First-principles data

- CuNiTe (space group P4/nmm): HISS volume 16 Å³/atom
- Al3GaPSb3 (space group Pm): PBEsol volume 27 Å³/atom
- InIrRuSn (space group Imm2): PBEsol volume 16 Å³/atom
- Al7P2As3N2 (space group R3m): SevenNet-l3i5 (machine-learned potential) volume 19 Å³/atom
- Nb5W (space group Cmmm): r²SCAN volume 18 Å³/atom
- Zn4STe3 (space group Amm2): r²SCAN volume 26 Å³/atom
- chalcopyrite silver indium ditelluride: HSE06 volume 34 Å³/atom [observed: volume 33.02 Å³/atom (diffraction)]
- SrAg2Ga2 (space group I4/mmm): r²SCAN volume 22 Å³/atom
- yttrium orthoniobate (YNbO4) (space group P2/c): SOGGA volume 12 Å³/atom [observed: YNbO4 (C2/c): volume 12.36 Å³/atom (diffraction)]
- ScPd2Ga (space group P63/mmc): MACE-MPA-0 (machine-learned potential) volume 18 Å³/atom [observed: ScPd2Ga (Fm-3m): volume 15.97 Å³/atom (diffraction)]
- CSi3 (space group Pmmn): PBEsol volume 15 Å³/atom
- NiInSn (space group I4/mmm): LDA volume 19 Å³/atom
- CrRh4 (space group I4/mmm): LAK volume 14 Å³/atom
- Li2O4PTl (space group I-42m): AM05 volume 13 Å³/atom
- Zr3N2 (space group R-3m), +1.2% uniaxial strain along [1-100]: HSEsol volume 14 Å³/atom
- MgSn2 (space group C2/c): N12 volume 24 Å³/atom